tetragonal WO3 (P4/nmm), -2.4% biaxial strain in the (100) plane by PET-OMAD-S (machine-learned potential) => highest Γ-point phonon frequency of the simulation cell 1041 cm^-1, strain energy 13.11 meV/atom, average in-plane stress (σxx + σyy)/2 (tensile > 0) -6.613 GPa
Ti2TaAu (Ama2), on the lattice of Ti2VAu by DFT (r2SCAN) => electrical resistivity at 300 K 34.0 micro-ohm cm
CdZn3Se4 (Amm2) by DFT (PBEsol) (remark: without LO-TO splitting) => highest-frequency Γ mode without LO–TO splitting 227 cm^-1
KAlPH (P6_3mc) by DFT (PBEsol) => ΔEf -0.50 eV per atom
FeAl (Imma), at 6 GPa by DFT (r2SCAN) (remark: doubtful: the cells may differ in a second way, such as a distortion that only some of them made, so their differences needn't come from the stated change) => cell volume per atom 12.3 Å^3/atom [measured: FeAl (Pm-3m) at ambient pressure: volume 12.32 Å³/atom (diffraction)]
MgFePt2 (P4/mmm) by EAM (force field) (remark: doubtful: it relaxed to a cell whose proportions differ from the given one's by over 8%) => B0 128 GPa
WMo2S5Te (P3m1), +1% biaxial strain in the (0001) plane, other dimensions held by HSE06+D3(BJ) => strain energy 3.168 meV/atom, average in-plane stress (σxx + σyy)/2 (tensile > 0) 3.028 GPa
CrPt (P4/mmm) by WC (remark: not the ground state) => DOS near EF (about ±0.2 eV) 1.037 states/eV per atom, avg. Fermi velocity vF 3.718 10⁵ m/s, spin polarization P close to the Fermi level 34.13 %, maximum local spin moment 0.823 μB [measured: CrPt (CuAu (L1_0) type, P4/mmm): ordered moment 2.24 μB (for Cr, 298 K, neutron diffraction)]
Cd2Zn2STe2Se (Pm) by r²SCAN+SOC => calculated VBM–CBM gap 0.39 eV
GeSnO4 (P2_1/c) by PET-OMAD-S+D3(BJ) (machine-learned potential) => cell volume per atom 10.6 Å^3/atom
Li2MgCdAs2 (P-4m2) by DFT (r2SCAN) => ΔEf -0.76 eV per atom
TiCo4Al3 (I4/mmm) by AM05 => DOS near EF (about ±0.2 eV) 0.707 states/eV per atom, spin polarization P close to the Fermi level 29.86 %, maximum local spin moment 0.207 μB
CaPtFeSi2 (I-4m2) by optPBE-vdW => cell volume per atom 16.5 Å^3/atom
BeCuGaS3 (Cm) by DFT (r2SCAN) => calculated VBM–CBM gap 1.72 eV
Ba2SrMg2As4 (C2/m) by DFT (PBEsol) (remark: without LO-TO splitting) => highest-frequency Γ mode without LO–TO splitting 276 cm^-1
Cu7Si (Fm-3m), +1% uniaxial strain along [110] by DFT (r2SCAN) => volumetric mass density 8.499 g/cc, mean nearest-neighbor separation 2.532 Å, min. Si–1NN distance 2.532 Å, longest Si bond length in the first coordination shell 2.560 Å, average lateral strain -0.328 %
HfPt2Au (I4/mmm), -1% biaxial strain in the (001) plane by PET-MAD-S 1.6 (machine-learned potential) => strain energy 2.598 meV/atom, average in-plane stress (σxx + σyy)/2 (tensile > 0) -2.471 GPa
Sc3AlN4 (I4/mmm) by DFT (PBEsol) => calculated min. direct gap 0.269 eV
TiNi3Pt (Cm) by EAM (force field) => transverse sound velocity vt of the polycrystalline aggregate 2.071 km s⁻¹, θD^el 298.6 K
Li2ScTlS2Se2 (P1) by TASK => effective mass of electrons 0.70 mₑ
orthorhombic PdSi, -3.6% biaxial strain in the (100) plane, other dimensions held by DFT (r2SCAN) => DOS near EF (about ±0.2 eV) 0.255 states/eV per atom, strain energy 49.50 meV/atom, average in-plane stress (σxx + σyy)/2 (tensile > 0) -16.22 GPa
Ru2Si3 (I4/mmm) by DFT (LDA) => DOS near EF (about ±0.2 eV) 0.958 states/eV per atom, maximum local spin moment 0.000 μB
ZrS2 (P63mc), +2% uniaxial strain along [11-20] by rVV10 (remark: without LO-TO splitting) => highest-frequency Γ mode without LO–TO splitting 326 cm^-1 [measured: unstrained ZrS2 (1T trigonal (phase I), P-3m1): highest zone-centre phonon 332.7 cm⁻¹ (powder, Raman scattering)]
Y2Ga2Se (R-3m) by TM => DOS near EF (about ±0.2 eV) 0.240 states/eV per atom